Cu3MgS3Te (P3m1, no. 156) by PET-OMat-S (machine-learned potential) => incompressibility 64 GPa
Ni5Pr (P6/mmm, no. 191), (0001) biaxial strain, ε = +2.4% by MGGAC (remark: doubtful) => total magnetic moment per atom 0.64 Bohr magnetons per atom
YBa4SbSe8 (Cmmm, no. 65) by MACE-MPA-0 (machine-learned potential) => ΔE_f -1.49 eV atom⁻¹
ordered In2Se0.5S0.5 (R-3m, no. 166), P = 2 GPa by SevenNet-0 (machine-learned potential) => cell volume per atom 25.9 Å³ per atom
Ag3K2CsC6 (C2/m, no. 12) by HSE06 hybrid DFT => cell volume per atom 27.2 Å³ per atom
monoclinic zirconium(IV) oxide (P21/c, no. 14) by DFT-LDA (remark: doubtful) => conduction-band effective mass 1.58 m_0
Be2Mg3Se2Te3 (Imm2, no. 44) by DFT (PBEsol) => conduction-band effective mass 0.52 m_0
CuInSn2O6 (R3), +1% uniaxial strain along [11-20] by r2SCAN meta-GGA => energy relative to the unstrained structure 0.694 meV per atom, uniaxial stress σ (positive in tension) 1.960 GPa
In5Au3Co3Pd (P3m1, no. 156) by PET-OMat-S (machine-learned potential) (remark: without LO-TO splitting) => highest phonon wavenumber at q = 0 (without LO–TO splitting) 230 cm^-1
HfLa2O2 (I4/mmm, no. 139) by r2SCAN+SOC => cell volume per atom 25.6 Å³ per atom
lithium hexafluorostannate (R3, no. 146), in the unit cell of Li2PbF6 by r2SCAN meta-GGA (remark: doubtful) => hole effective mass (harmonic mean over directions) 7.294 m_0
Mg4Hg3CdS2Se6 (Cm, no. 8), +2% [010] uniaxial strain by HSE06 hybrid DFT => calculated minimum direct band gap 1.143 eV, energy relative to the unstrained structure 1.578 meV per atom, uniaxial stress σ (positive in tension) 0.922 GPa
chalcopyrite silver thioaluminate, +1.5% shear deformation between [110] and [001] by vdW-DF2 => conduction-band effective mass 0.21 m_0
AuCoTi6 (I4/mmm, no. 139) by DFT (PBEsol) => average DOS within approximately ±0.2 eV of the Fermi level 1.132 states/eV per atom, G_VRH 55.73 GPa, aggregate Young's modulus Y (VRH) 147.8 GPa, elastic stiffness coefficient c11 217.6 GPa, elastic stiffness coefficient c12 97.76 GPa, elastic stiffness coefficient c13 121.2 GPa
Hg2PtPd2O8 (C2/m, no. 12) by r2SCAN meta-GGA => density ρ 9.130 g/cc, avg. NN distance r_NN 2.038 angstrom, a 10.99 angstrom, lattice constant b 6.127 angstrom, lattice parameter c 5.295 angstrom, β angle of the conventional unit cell 107.1 °
Pd3In2Sn3 (R-3m) by MS0 => average DOS within approximately ±0.2 eV of the Fermi level 0.345 states/eV per atom
Co3Nb4 (P6/mmm, no. 191) by PET-OMat-S (machine-learned potential) => ΔE_f -0.12 eV atom⁻¹
VNaO2 (P2/c, no. 13) by WC => total magnetic moment per atom 0.00 Bohr magnetons per atom
AuGaF5 (P4/n) by rVV10 (remark: doubtful: the cell is unstable against strain in DFT) => elastic stiffness coefficient c11 9.20 GPa, elastic stiffness coefficient c12 28.87 GPa, elastic stiffness coefficient c13 9.33 GPa, elastic stiffness coefficient c33 151.7 GPa, elastic stiffness coefficient c44 6.11 GPa
OsMoTa2 (Fm-3m, no. 225) by PBEsol+DMFT => largest long-lived d-shell local moment in the paramagnetic state 0.000 μ_B, largest instantaneous d-electron local moment 1.657 μ_B, mass enhancement m*/m 1.027
cubic caesium lead bromide by WC (remark: doubtful: it includes the strain energy of another functional's geometry) => ΔE_f -1.39 eV atom⁻¹
Rb2TeCl4Br2 (I4/mmm, no. 139) by vdW-DF-cx => cell volume per atom 31.9 Å³ per atom
Ta2CSeTe (P3m1, no. 156) by BEEF-vdW => elastic stiffness coefficient c33 34.23 GPa, elastic stiffness coefficient c44 12.94 GPa, ν (Hill average) 0.185
SC16 gallium monoarsenide (Pa-3, no. 205) by r2SCAN meta-GGA => empirical-model Hv 7.602 GPa, polycrystalline longitudinal elastic wave velocity v_l 4.863 km s⁻¹, S-wave velocity of the polycrystalline material 2.973 km s⁻¹, Debye temperature (elastic) 353.8 K [lab value: GaAs (F-43m): longitudinal speed of sound = 5.09 km/s (298 K), transverse speed of sound = 3.35 km/s (300 K), Debye temperature = 345 K (calorimetric, low-temperature T^3 limit of the heat capacity); GaAs (cubic, F-43m): Knoop hardness = 750 kgf/mm² (298 K)]